First-principles data

Sr2AlNbO6 (P4/mmm) | DFT (LDA) | harmonic average of the effective mass of holes over crystal directions: 1.216 m0
GeSi2O6 (C222), -0.5% biaxial strain in the (001) plane | DFT-PBE | calculated smallest direct gap: 4.957 eV
NbP (F-43m) | SevenNet-l3i5 (machine-learned potential) | atomic volume: 21.5 Å³/atom
Ta₅Nb (P2/m), (001) in-plane biaxial strain of +1.5% | DFT-r2SCAN | length of lattice vector a: 2.908 Å | cell length b: 4.748 Å | lattice constant c: 7.971 Å | ρ_calc: 15.05 g/cm³ | average nearest-neighbour interatomic distance: 2.815 Å | minimum first-shell distance around Nb: 2.816 Å
rock-salt RbBr (Fm-3m), -1% uniaxial strain along [001] | DFT-PBEsol | atomic volume: 40.1 Å³/atom [expt.: unstrained RbBr (Fm-3m): volume = 40.65 Å³/atom (diffraction)]
TiAs (P63/mmc), started as P63/mmc | DFT-PBE | near-Fermi-level density of states (DOS, window half-width ≈ 0.2 eV): 0.471 states/eV per atom | Voigt–Reuss–Hill shear modulus: 71.79 GPa | polycrystalline Young's modulus (Hill): 179.2 GPa | elastic constant C11: 182.6 GPa | elastic constant C12: 74.93 GPa | elastic constant C13: 89.71 GPa
Pb3Zr2SnO9 (P4/mmm), at 3 GPa | DFT-PBEsol | atomic volume: 13.8 Å³/atom
LiBiBr4 (R-3m) | PBE+D3(BJ) | lowest optical-branch frequency at the BZ center (negative for an imaginary mode): 18.74 1/cm